## B2 RhIn, Ge replacing In (Ge(In)), 1/16 substitution
r²SCAN results
lattice parameter a: 3.200 Å
average distance from the dopant site to its 8 nearest neighbors: 2.647 Å
atomic volume change ΔΩ/Ω_0: -0.856 %

## Mg2CdZn2S5 [I-4m2]
r²SCAN results
lattice parameter a: 3.945 Å
c-axis length: 28.12 Å
D_calc: 3.430 g/cm³
average nearest-neighbour interatomic distance: 2.406 Å
minimum atomic pair distance r_min: 2.357 Å

## wolframite-type ScTaO4 [P2/c], Hf substituting for Ta, 25% Hf
r²SCAN results
lattice parameter a: 4.834 Å
lattice parameter b: 5.702 Å
c-axis length: 5.155 Å
average distance from the dopant site to its 6 nearest neighbors: 2.087 Å
atomic volume change ΔΩ/Ω_0: 1.657 %

## Y2RhAl8 [P4/mmm]
r²SCAN results
lattice parameter a: 4.262 Å
c-axis length: 11.15 Å

## Ga3B2P3Sb2 [R3m]
r²SCAN results
lattice parameter a: 3.793 Å
c-axis length: 47.16 Å
D_calc: 4.809 g/cm³
average nearest-neighbour interatomic distance: 2.255 Å
minimum atomic pair distance r_min: 1.969 Å

## MgGeP2 [I-42d], Nb replacing Ge (Nb(Ge)), 1/8 substitution
r²SCAN results
lattice parameter a: 5.750 Å
c-axis length: 10.77 Å
average distance from the dopant site to its 4 nearest neighbors: 2.405 Å
atomic volume change ΔΩ/Ω_0: 1.187 %

## Li2CdGe [Fm-3m]
r²SCAN results
lattice parameter a: 6.379 Å
D_calc: 5.091 g/cm³
average nearest-neighbour interatomic distance: 2.762 Å
minimum atomic pair distance r_min: 2.762 Å

## NiCu5 [P-3m1]
r²SCAN results
lattice parameter a: 2.509 Å
c-axis length: 12.36 Å
D_calc: 9.273 g/cm³
average nearest-neighbour interatomic distance: 2.500 Å
minimum atomic pair distance r_min: 2.490 Å

## BaPtAs2O8 [C2/m], Sb replacing As (Sb(As)), 1/6 substitution
HSE results
lattice parameter a: 8.288 Å
lattice parameter b: 5.464 Å
c-axis length: 7.911 Å
average distance from the dopant site to its 4 nearest neighbors: 1.873 Å
atomic volume change ΔΩ/Ω_0: 1.685 %

## NiSe5SF2 [P1]
rev-vdW-DF2 results
remark: doubtful
lattice parameter a: 4.095 Å

## PbSnS2 [R-3m], Cu replacing Sn (Cu(Sn)), 1/8 substitution
r²SCAN results
lattice parameter a: 4.172 Å
c-axis length: 40.57 Å
average distance from the dopant site to its 6 nearest neighbors: 2.672 Å
atomic volume change ΔΩ/Ω_0: -0.486 %

## Fe6Co2Pd3Ni [P4mm]
GGA-PBEsol results
lattice parameter a: 2.664 Å
c-axis length: 20.46 Å

## Hf3SnSe6Te2 [Cm]
r2SCAN+D3(BJ) results
lattice parameter a: 14.45 Å
lattice parameter b: 3.814 Å
c-axis length: 13.38 Å
D_calc: 6.994 g/cm³
average nearest-neighbour interatomic distance: 2.703 Å
conventional unit-cell parameter β: 117.0 deg

## ilmenite ZnSnO3, Sc replacing Zn (Sc(Zn)), 1/8 substitution
r²SCAN results
lattice parameter a: 5.330 Å
c-axis length: 14.16 Å
average distance from the dopant site to its 6 nearest neighbors: 2.135 Å
atomic volume change ΔΩ/Ω_0: 1.865 %

## CoPd2Ni [P-6m2], Au replacing Ni (Au(Ni)), 1/9 substitution
r²SCAN results
lattice parameter a: 2.683 Å
c-axis length: 8.562 Å
average distance from the dopant site to its 12 nearest neighbors: 2.750 Å
atomic volume change ΔΩ/Ω_0: 1.459 %

## Ga2SnBi2 [I4/mmm], In replacing Sn (In(Sn)), 1/5 substitution
GGA-PBEsol results
lattice parameter a: 3.809 Å
c-axis length: 17.59 Å
average distance from the dopant site to its 8 nearest neighbors: 3.297 Å
atomic volume change ΔΩ/Ω_0: -0.116 %

## ZnTa2N4 [Fd-3m]
r²SCAN results
lattice parameter a: 8.728 Å

## SrCaNI [P6_3mc], S replacing I (S(I)), 1/8 substitution
r²SCAN results
lattice parameter a: 3.906 Å
c-axis length: 14.71 Å
average distance from the dopant site to its 6 nearest neighbors: 3.087 Å
atomic volume change ΔΩ/Ω_0: -2.139 %

## Pd2Si [P31m], Cd substituting for Pd (11-fold site), 1 in 18
r²SCAN results
lattice parameter a: 6.523 Å
c-axis length: 3.482 Å
average distance from the dopant site to its 11 nearest neighbors: 2.837 Å
atomic volume change ΔΩ/Ω_0: 1.386 %

## CdZnTe2 [P-4m2], Mn substituting for Zn, 1 in 8
HSE results
lattice parameter a: 4.511 Å
c-axis length: 12.72 Å
average distance from the dopant site to its 4 nearest neighbors: 2.761 Å
atomic volume change ΔΩ/Ω_0: 0.705 %

## Nb5C4N [R-3m]
r²SCAN results
lattice parameter a: 3.158 Å
c-axis length: 38.77 Å

## stannite-type Cu2HgSiTe4, W replacing Hg (W(Hg)), 1/4 substitution
r²SCAN results
lattice parameter a: 6.134 Å
c-axis length: 11.83 Å
average distance from the dopant site to its 4 nearest neighbors: 2.630 Å
atomic volume change ΔΩ/Ω_0: -0.666 %

## alpha-WP2
r²SCAN results
lattice parameter a: 8.483 Å
lattice parameter b: 3.190 Å
c-axis length: 7.474 Å
conventional unit-cell parameter β: 119.3 deg
expt.: a = 8.49, b = 3.162, c = 7.456 Å (alpha, monoclinic OsGe2-type, single crystal, single-crystal X-ray diffraction, on the paper's own axes)

## HoCr6Ge6 [P6/mmm], Si replacing Ge (Si(Ge)) (site 2 of 3), Si doping level: 5.56%
GGA-PBEsol results
lattice parameter a: 5.026 Å
c-axis length: 8.206 Å
average distance from the dopant site to its 6 nearest neighbors: 2.488 Å
atomic volume change ΔΩ/Ω_0: -0.370 %

## W2SSeTe2 [P3m1]
r2SCAN+D3(BJ) results
lattice parameter a: 3.372 Å
c-axis length: 13.47 Å

## Nb2Pt3S6Se4 [P3m1]
r2SCAN+rVV10 results
lattice parameter a: 3.539 Å
c-axis length: 28.22 Å

## InAlS3 [R3c]
r²SCAN results
lattice parameter a: 6.321 Å
c-axis length: 16.90 Å
D_calc: 4.054 g/cm³
average nearest-neighbour interatomic distance: 2.424 Å
average distance from In to its 6 nearest neighbors: 2.616 Å

## Ag3AsSe4 [P-43m], Ge replacing As (Ge(As)), 1/4 substitution
r²SCAN results
lattice parameter a: 5.931 Å
average distance from the dopant site to its 4 nearest neighbors: 2.388 Å
atomic volume change ΔΩ/Ω_0: -0.330 %

## In6PAs2Sb3 [P3m1], C replacing P (C(P)), 1/4 substitution
r²SCAN results
lattice parameter a: 4.412 Å
c-axis length: 21.90 Å
average distance from the dopant site to its 4 nearest neighbors: 2.293 Å
atomic volume change ΔΩ/Ω_0: -1.829 %

## H4NI [P4/nmm]
HSE06+D3 results
lattice parameter a: 6.123 Å
c-axis length: 4.415 Å
expt.: a = 4.315 Å (tetragonal CsCl type, below -42 C)

## La2PtAuZn4 [Amm2], Ni replacing Pt (Ni(Pt)), 1/4 substitution
r²SCAN results
lattice parameter a: 7.105 Å
lattice parameter b: 4.502 Å
c-axis length: 10.02 Å
average distance from the dopant site to its 9 nearest neighbors: 2.739 Å
atomic volume change ΔΩ/Ω_0: -0.609 %

## Sr2Rh3PdGe4 [P-4m2]
r²SCAN results
lattice parameter a: 4.329 Å
c-axis length: 10.13 Å